Measurements on PbTe (Fm-3m) find a volume of 33.73 Å³/atom (diffraction). PET-OMat-S (machine-learned potential) predicts that B1 lead monotelluride has a volume of 35.5 Å³ per atom. revTPSS predicts that SbGa4As5 [I-4] has a volume of 24.9 Å³ per atom. LDA gives In2PAs [P-4m2] (biaxial ε_∥ = -2%, (100) plane) a volume of 25.5 Å³ per atom. PBE gives WVO4 [P21/c] (no spin) a volume of 10.7 Å³ per atom. r²SCAN predicts that the magnesium yttrium oxide MgY2O4 [I4/mmm] has a volume of 11.9 Å³ per atom. PBE gives the Co-Cu compound CoCu [P63/mmc] a volume of 11.4 Å³ per atom. PBEsol predicts that the barium strontium zirconium oxide BaSrZr2O6 [Amm2] (biaxial ε_∥ = +1.5%, (001) plane) has a volume of 14.7 Å³ per atom. r²SCAN predicts that CsSe2O6 [Fd-3m] has a volume of 13.1 Å³ per atom. As measured, Mn2Te3O8 (C2/c) has a volume of 15.67 Å³/atom (diffraction). PBE+U predicts that Mn2Te3O8 [C2/c] has a volume of 16.6 Å³ per atom. PBE predicts that the terbium nickel arsenide TbNiAs2 [P4/nmm] has a volume of 18.5 Å³ per atom. PBE+D3(BJ) gives the tungsten rhenium sulfide WReS4 [P-3m1] a volume of 17.2 Å³ per atom. SevenNet-l3i5 (machine-learned potential) gives Nb2W3C2N3 [Pm] a volume of 10.7 Å³ per atom. rev-vdW-DF2 gives the tin rhenium selenide SnReSe4 [P2/m] a volume of 23.2 Å³ per atom. LDA predicts that Hg2SeTe [P-4m2] (ε_[001] = -3%, uniaxial) has a volume of 30.8 Å³ per atom. PBE gives the Cu-Al compound Cu15Al4 [P4/mmm] (biaxial ε_∥ = -2%, (001) plane) a volume of 12.6 Å³ per atom. PET-OMat-S (machine-learned potential) gives GeSi3O8 [P-4] (biaxial ε_∥ = +0.8%, (001) plane) a volume of 15.8 Å³ per atom. PET-OMat-S (machine-learned potential) gives VCuCl2F [C2/m] (under 3 GPa) a volume of 17.8 Å³ per atom. Experiment gives CrTe (P63/mmc) a volume of 21.31 Å³/atom (diffraction). LDA predicts that NiAs-type CrTe [P63/mmc] has a volume of 20.9 Å³ per atom. GFN1-xTB (tight binding) gives the zirconium titanium nitride ZrTi6N7 [C2/m] (biaxial ε_∥ = +1.5%, (001) plane) a volume of 9.4 Å³ per atom. PET-OMat-S (machine-learned potential) gives the Ni-Cu-Sn compound Ni3Cu3Sn2 [R3m] (under 3 GPa) a volume of 13.3 Å³ per atom. PBEsol predicts that the cesium thallium manganese hydride Cs2TlMnH6 [Fm-3m] has a volume of 16.4 Å³ per atom. EAM (force field) gives the W-Mo compound W2Mo [Fmmm] (ε_[010] = +1.5%, uniaxial) a volume of 15.9 Å³ per atom. Measurements on ZnS (15-layer polytype, R3m) at ambient pressure find a volume of 19.85 Å³/atom (diffraction). PBEsol gives 15R-zinc monosulfide (under 9 GPa) a volume of 17.5 Å³ per atom. LDA gives the rubidium tantalum niobium oxide Rb2TaNbO6 [Fm-3m] (under 2.5 GPa) a volume of 12.6 Å³ per atom. r²SCAN gives GeSi2 [P-3m1] (+1% biaxial strain in the (0001) plane) a volume of 21.4 Å³ per atom. MACE-MPA-0 (machine-learned potential) predicts that the barium lead titanium oxide BaPbTi2O6 [P4mm] has a volume of 13.4 Å³ per atom. PBEsol gives InGa3N4 [P-4m2] (-1.2% biaxial strain in the (001) plane) a volume of 12.2 Å³ per atom. MACE-MPA-0 (machine-learned potential) predicts that BGaAlP3 [Imm2] has a volume of 17.5 Å³ per atom. PBE predicts that the barium cobalt nickel selenide Ba2CoNiSe4 [P4mm] has a volume of 24.5 Å³ per atom. As measured, unstrained PbTiO3 (P4mm) has a volume of 12.62 Å³/atom (298 K, diffraction). PET-OMat-S (machine-learned potential) gives tetragonal PbTiO3 [P4mm] (-1.6% uniaxial strain along [110]) (remark: doubtful: it relaxed to a cell whose proportions differ from the given one's by over 8%) a volume of 14.0 Å³ per atom. Measurements on unstrained PbSe (Fm-3m) find a volume of 28.45 Å³/atom (120 K, diffraction). PET-OMAD-S (machine-learned potential) gives rock-salt lead monoselenide (ε_[111] = -1%, uniaxial) a volume of 28.4 Å³ per atom. PBE+U gives Cs2Ni2O3 [P21/c] a volume of 26.8 Å³ per atom.